CaSrF2I2 [R-3m] | PET-MAD-S 1.6+D3(BJ) (machine-learned potential) | volume 27.4 Å^3/atom
half-Heusler MnPtSn [F-43m] | MACE-MPA-0 (machine-learned potential) | volume 20.5 Å^3/atom; vs expt.: volume 20.47 Å³/atom (diffraction)